chalcopyrite LiGaSe$_{2}$; r2SCAN+rVV10; volume 23.0 Å³ per atom [measured: LiGaSe2 (Pna21): volume = 22.98 Å³/atom (diffraction)]
Ba$_{2}$RuO$_{3}$(BO$_{3}$) (space group P6$_{3}$mc); DFT-r2SCAN; volume 13.7 Å³ per atom
rhombohedral KIO$_{3}$ (space group R3m); DFT-r2SCAN; volume 17.9 Å³ per atom [measured: KIO3 (P1): volume = 17.78 Å³/atom (diffraction)]
CoPt$_{2}$O$_{3}$ (space group C2); r2SCAN+U; volume 11.4 Å³ per atom
Tl2HgSe4 (space group Pmn21); r2SCAN+rVV10; volume 29.2 Å³ per atom
NbBe12 (space group I4/mmm); DFT-r2SCAN; volume 8.7 Å³ per atom
Mg(OH)$_{2}$ (space group Pmn2$_{1}$); DFT-r2SCAN; volume 7.7 Å³ per atom [measured: Mg(OH)2 (P-3m1): volume = 8.15 Å³/atom (diffraction)]
CaFe$_{6}$Ga$_{6}$ (space group Immm); DFT-r2SCAN; volume 14.4 Å³ per atom
Sr$_{4}$MnBi$_{3}$O (space group P4/nmm); DFT-r2SCAN; volume 31.0 Å³ per atom
SnCl$_{2}$ (space group Pmc2$_{1}$); r2SCAN+rVV10; volume 28.3 Å³ per atom [measured: SnCl2 (Pnma): volume = 26.49 Å³/atom (diffraction)]
Te3SeO8 (space group P-1); r2SCAN+D4; volume 14.7 Å³ per atom [measured: volume = 14.64 Å³/atom (diffraction)]
CaCu(CO$_{3}$)$_{2}$ (space group P2$_{1}$/c); DFT-r2SCAN; volume 10.8 Å³ per atom
Au$_{2}$InGa$_{2}$ (space group P6$_{3}$/mmc); DFT-r2SCAN; volume 20.2 Å³ per atom
ZnMn$_{2}$Te$_{4}$ (space group I$\bar{4}$); DFT-r2SCAN; volume 30.9 Å³ per atom
Tl$_{3}$TaS$_{4}$ (space group R3c); DFT-PBE; volume 36.5 Å³ per atom [measured: Tl3TaS4 (I-43m): volume = 28.20 Å³/atom (diffraction)]
Sc$_{2}$Zr$_{3}$Si$_{4}$ (space group P2$_{1}$/c); DFT-PBE; volume 19.0 Å³ per atom
rock-salt YSb (space group Fm-3m); DFT-r2SCAN; volume 29.9 Å³ per atom [measured: volume = 29.28 Å³/atom (diffraction)]
MgSn$_{2}$Cl$_{6}$ (space group R$\bar{3}$); r2SCAN+rVV10; volume 26.5 Å³ per atom
La$_{2}$Mg$_{3}$Os (space group P4/mmm); DFT-r2SCAN; volume 26.0 Å³ per atom
KNiCrF$_{6}$ (space group F$\bar{4}$3m); r2SCAN+U+rVV10; volume 13.2 Å³ per atom
KNaTi2O5 (space group Cmme); DFT-r2SCAN; volume 14.4 Å³ per atom
KNiF$_{4}$ (space group P$\bar{6}$2m); r2SCAN+U; volume 14.0 Å³ per atom
BaSe$_{2}$ (space group C2/c); DFT-r2SCAN; volume 33.8 Å³ per atom [measured: volume = 33.10 Å³/atom (diffraction)]
CsTlTiO$_{3}$ (space group P2$_{1}$/m); HSEsol; volume 19.6 Å³ per atom
Ba$_{2}$Ag$_{3}$P$_{2}$I (space group R$\bar{3}$m); DFT-PBE; volume 29.0 Å³ per atom
Pb2AlOsO6 (space group Fm-3m); DFT-r2SCAN; volume 11.8 Å³ per atom
K$_{2}$Mn$_{2}$V$_{9}$O$_{17}$ (space group P1); r2SCANh; volume 12.1 Å³ per atom
Sr2MnOsO6 (space group C2/c); DFT-r2SCAN; volume 12.1 Å³ per atom
KMg4P3 (space group R-3m); HSEsol; volume 22.8 Å³ per atom
Ba$_{2}$Sn$_{6}$Te$_{9}$ (space group P$\bar{3}$1m); DFT-r2SCAN; volume 36.3 Å³ per atom
ZnAlPSe (space group Pmn2$_{1}$); DFT-r2SCAN; volume 22.5 Å³ per atom
LiSbO3 (space group Pnna); DFT-HSE06; volume 10.8 Å³ per atom [measured: volume = 10.78 Å³/atom (diffraction)]